DFT results

compound & space group & case & functional & remark & result & observed \\
\hline
Ta2Ru5As & Pbam & - & r2SCAN & - & lattice constant a 5.423 Å; lattice constant b 10.62 Å; lattice constant c 4.040 Å; density 13.45 g/cm³; mean distance to the nearest neighbour 2.609 Å; shortest distance between two atoms 2.505 Å & - \\
Au5Cu4 & I4/mmm & (001) surface, 3.6 Å film & r2SCAN & doubtful & density of states within about 0.2 eV of the Fermi level 0.438 states/eV per atom & - \\
BiSnIn₂Au₂ & R3m, rhombohedral & In_Au⁰ defect (next to 1 Bi, 6 In and 1 Sn), 24-atom cell, from the pure elements & PET-OMAD-S (machine-learned potential) & - & defect formation energy 1.00 eV & - \\
CdBaOPo & P6₃mc, hexagonal & - & TM & - & calculated widest gap near the Fermi level 0.839 eV; calculated gap between filled and empty levels 0.839 eV & - \\
GeHfO₃ & R3m, rhombohedral & (112̄0) slab, 5.8 Å film & HSE06 & - & calculated smallest direct gap 4.684 eV & - \\
In₄NAs₃ & Amm2, orthorhombic & In_As⁰ defect (site 1 of 2), 32-atom cell & LDA & - & density of states within about 0.4 eV of the Fermi level 0.205 states/eV per atom & - \\
Zr₃Te & P4/mmm, tetragonal & (110) slab, 7.8 Å film & SCAN+rVV10 & - & work function 3.82 eV & - \\
ScZrZn2 & P4/mmm & - & rev-vdW-DF2 & - & calculated band gap 0.00 eV & - \\
Ti₄C₃S & P6₃/mmc, hexagonal & - & SevenNet-l3i5 (machine-learned potential) & - & energy of formation -1.11 eV per atom & - \\
Pt3In7 & Im-3m & Mn substituting for Pt, 1 in 12 & HSE06 & doubtful: it includes the strain energy of another functional's geometry & substitution energy 2.43 eV & - \\
NbTiHf₂N₄ & I4̄m2, tetragonal & (100) slab, 11.0 Å film & HSE06 & - & work function 2.39 eV & - \\
orthorhombic AlAgO₂ & - & Cu_Ag defect, 1 in 8 & PBEsol+D3(BJ) & doubtful & calculated widest gap near the Fermi level 0.390 eV & undoped AlAgO2 (Pna21): band gap = 2.95 eV (powder) \\